Computed values

Task: estimate the HSE result for CsVN2 in Fd-3m.
Answer: theoretical band-gap energy 1.3 eV

Q: What does HSEsol give for LaAg16Ga8Al7Se32 in P-4, No. 81?
A: The theoretical band-gap energy is 1.8 eV.

Task: estimate the r²SCAN result for Cu4CoI5 in P1.
Answer: theoretical band-gap energy 1.0 eV

Task: estimate the r²SCAN+D4 result for Bi6MoO9Cl6 in Pc, No. 7.
Answer: theoretical band-gap energy 2.1 eV

Q: What does G0W0 with spin-orbit coupling give for ordered AcAs0.25P0.75 in Pm-3m, No. 221?
A: The theoretical band-gap energy is 0.4 eV.

Task: estimate the HSE result for Ga2SbP in I-42d.
Answer: theoretical band-gap energy 1.6 eV

Task: estimate the HSE result for KSrSiTe3 in P21/c.
Answer: theoretical band-gap energy 2.7 eV

Q: What does HSE give for AlGeAsO6 in P42nm?
A: The theoretical band-gap energy is 3.9 eV.

Q: What does r²SCAN give for FeIr3 in P6_3/mmc, No. 194?
A: The theoretical band-gap energy is 0.0 eV.

Task: estimate the HSE result for Li8Cd4InSn2SbTe16 in Pm, No. 6.
Answer: theoretical band-gap energy 0.8 eV

Task: estimate the HSE result for copper zinc tin sulfide in I-42m, No. 121.
Answer: theoretical band-gap energy 1.3 eV

Q: What does HSE give for MgGa2SnN4 in I-4, No. 82?
A: The theoretical band-gap energy is 2.4 eV.

Q: What does G0W0 with spin-orbit coupling give for Ca3GeSe3S in P21?
A: The theoretical band-gap energy is 2.0 eV.

Q: What does HSE give for ordered GaSe0.25S0.75 in R3m, No. 160?
A: The theoretical band-gap energy is 2.4 eV.

As measured, BaHfN2 (P4/nmm) has a band gap of 2.17 eV (polycrystal, optical absorption edge).
Q: What does r²SCAN give for BaHfN2 in P4/nmm?
A: The theoretical band-gap energy is 1.6 eV.

Task: estimate the r²SCAN result for TlYO2 in R-3m, No. 166.
Answer: theoretical band-gap energy 1.8 eV

Q: What does HSE give for Hf5W3O19 in C2?
A: The theoretical band-gap energy is 3.8 eV.

Task: estimate the HSE result for AgCu3Al4O8 in R-3m.
Answer: theoretical band-gap energy 3.3 eV

Q: What does HSE give for AgAu6Sc7O14 in R-3, No. 148?
A: The theoretical band-gap energy is 3.1 eV.

Task: estimate the r²SCAN+rVV10 result for cesium peroxide in Immm, No. 71.
Answer: theoretical band-gap energy 2.1 eV

Q: What does HSE give for CuTh2Nb3O12 in C2/c?
A: The theoretical band-gap energy is 2.7 eV.

Q: What does r²SCAN give for ScAsO3 in Pnma, No. 62?
A: The theoretical band-gap energy is 2.3 eV.

Task: estimate the r²SCAN result for ZrGa4 in P4/mmm.
Answer: theoretical band-gap energy 0.0 eV

Q: What does r²SCAN+rVV10 give for Ca4Al2Sb2Te3 in P6_3/mmc, No. 194?
A: The theoretical band-gap energy is 0.7 eV.